DFT results

Task: estimate the HSE06@PBE result for triclinic In4YGaAl6N12 in P1.
Answer: theoretical largest spacing between adjacent energy levels near the Fermi level 2.776 eV and theoretical energy gap between occupied and unoccupied states 2.776 eV

Q: What does HSE06@PBE give for a neutral O monovacancy (V_{O}) (site 4 of 5) in rhombohedral MgZn4O5 in R3m (30-atom supercell)?
A: The theoretical largest spacing between adjacent energy levels near the Fermi level is 2.192 eV and the theoretical energy gap between occupied and unoccupied states is 2.192 eV.
In the lab, Zn0.8Mg0.2O (alloy, wurtzite, P63mc) shows an optical gap of 3.75 eV (film, 300 K, nominal composition, Mg fraction 0.1725 by EDX, Tauc plot of absorption).

Q: What does GGA-PBEsol give for As substituting for Se in Mg4TeSe3 in P-43m (1 in 12)?
A: The theoretical largest spacing between adjacent energy levels near the Fermi level is 1.372 eV and the theoretical energy gap between occupied and unoccupied states is 0.000 eV.

Task: estimate the HSE06@PBE result for neutral C at an interstitial site (C_{i}) in hexagonal ZnSe (36-atom supercell) (remark: doubtful).
Answer: theoretical largest spacing between adjacent energy levels near the Fermi level 1.079 eV
Measurements on undoped ZnSe (wurtzite, P63mc) find a band gap of 2.8 eV.

Task: estimate the GGA-PBEsol result for a Si dopant on an As site (Si_{As}) in CuAu-ordered Ga2PAs (1 out of 8).
Answer: theoretical largest spacing between adjacent energy levels near the Fermi level 0.980 eV and theoretical energy gap between occupied and unoccupied states 0.000 eV
Measurements on undoped Ga2PAs (alloy, F-43m) find a band gap of 2.0 eV (300 K).

Q: What does HSE give for a neutral In-on-Al antisite (site 3 of 3) in Sc2In3Al3N8 in Cm (32-atom cell)?
A: The theoretical largest spacing between adjacent energy levels near the Fermi level is 2.647 eV and the theoretical energy gap between occupied and unoccupied states is 2.647 eV.

Task: estimate the GGA-PBE result for a neutral O monovacancy (V_{O}) (site 3 of 4) in monoclinic SrZrNb2O8 in C2 (24-atom supercell).
Answer: theoretical largest spacing between adjacent energy levels near the Fermi level 2.397 eV and theoretical energy gap between occupied and unoccupied states 0.594 eV

Task: estimate the HSE06@PBE result for B substituting for Ga (site 1 of 2) in GaAlN2 in Cm (1 in 8).
Answer: theoretical largest spacing between adjacent energy levels near the Fermi level 4.219 eV and theoretical energy gap between occupied and unoccupied states 4.219 eV

Q: What does RPBE give for a neutral native O interstitial (O_{i}) in tetragonal TiGeO4 in P-42_1m (24-atom supercell)?
A: The theoretical largest spacing between adjacent energy levels near the Fermi level is 2.076 eV and the theoretical energy gap between occupied and unoccupied states is 2.076 eV.

Q: What does HSE give for trigonal K2Sb2HfS6 in P-3?
A: The theoretical largest spacing between adjacent energy levels near the Fermi level is 2.693 eV and the theoretical energy gap between occupied and unoccupied states is 2.693 eV.

Q: What does GGA-PBE give for a Te dopant on an As site (Te_{As}) (site 3 of 3) in monoclinic Al5P2As3 in Cm (1 out of 9)?
A: The theoretical largest spacing between adjacent energy levels near the Fermi level is 1.328 eV and the theoretical energy gap between occupied and unoccupied states is 0.000 eV.

Q: What does PBE0 give for Zr3TiO8 in I-42m?
A: The theoretical largest spacing between adjacent energy levels near the Fermi level is 5.860 eV and the theoretical energy gap between occupied and unoccupied states is 5.860 eV.

Q: What does PBE0@PBE give for Se substituting for S (next to 3 Sn) in ZrSn3S8 in R-3m (1 in 16)?
A: The theoretical largest spacing between adjacent energy levels near the Fermi level is 2.193 eV and the theoretical energy gap between occupied and unoccupied states is 2.193 eV.

Q: What does GGA-PBE give for As substituting for Ge (next to 3 Ge and 1 Si) in SiGe in Cm (1 in 18)?
A: The theoretical largest spacing between adjacent energy levels near the Fermi level is 0.375 eV and the theoretical energy gap between occupied and unoccupied states is 0.000 eV.
Measurements on Si0.5Ge0.5 (alloy, amorphous) find an optical gap of 1.43 eV (film, hydrogenated a-Si,Ge:H, about 50 at.% Ge, magnetron sputtered, Tauc plot).

Q: What does r²SCANh give for a neutral Te monovacancy (V_{Te}) (site 6 of 6) in monoclinic CdHgTe2 in Cm (36-atom supercell)?
A: The theoretical largest spacing between adjacent energy levels near the Fermi level is 1.231 eV and the theoretical energy gap between occupied and unoccupied states is 1.231 eV.

Q: What does HSE06@PBE give for a Bi dopant on a Si site (Bi_{Si}) in hexagonal SiO2 in P6_322 (1 out of 12)?
A: The theoretical largest spacing between adjacent energy levels near the Fermi level is 4.658 eV, the theoretical energy gap between occupied and unoccupied states is 1.423 eV, the net magnetic moment of the simulation cell (spin only) is 1 Bohr magnetons and the maximum atom-resolved spin moment is 0.142 Bohr magnetons.
Measurements on undoped SiO2 (phase not stated) find a band gap of 9.0 eV (300 K).